Simulation summary

Q: What does r2SCAN give for Ca6TaO8 [Fm-3m]?
A: The formation energy is -3.15 eV/atom.

Task: estimate the r2SCAN+U result for the (010) surface of Cu₂VO₃(AsO₄) [No. 8].
Answer: surface energy 0.85 J/m2

Q: What does r2SCAN give for SrMg₂Cd₉ [No. 141]?
A: The calculated band gap is 0.00 eV.

Task: estimate the HSE06+D3 result for carbon (C) [No. 71].
Answer: calculated least direct gap 1.57 eV, density 1.94 g/cm³ and energy above competing phases 428 meV/atom
In experiments on C (Immm), the density is 2.3 g/cm³ (3D-polymerized body-centred orthorhombic, phase C, polycrystal, quenched from 13 GPa, 670 K, X-ray density). In experiments on C (Fd-3m), the smallest direct gap is 7.3 eV (ultraviolet reflectance with Kramers-Kronig analysis).